Calculated properties

formula  symmetry  method  volume [Å³ per atom]  measured
Zr3O  P6_322  PBEsol  17.4  Zr3O (R-3c): volume 17.83 Å³/atom (diffraction)